Computed values

* orthorhombic CoCuGe$_2$ in Pnnm, orthorhombic: GGA-PBE average volume per atom 15 Å³ per atom
* wurtzite zinc oxide in P6$_3$mc, hexagonal, biaxial ε$_∥$ = +0.75%, (0001) plane: SevenNet-0 (machine-learned potential) average volume per atom 13 Å³ per atom; vs observed: unstrained ZnO (P63mc): volume 11.90 Å³/atom (293 K, diffraction)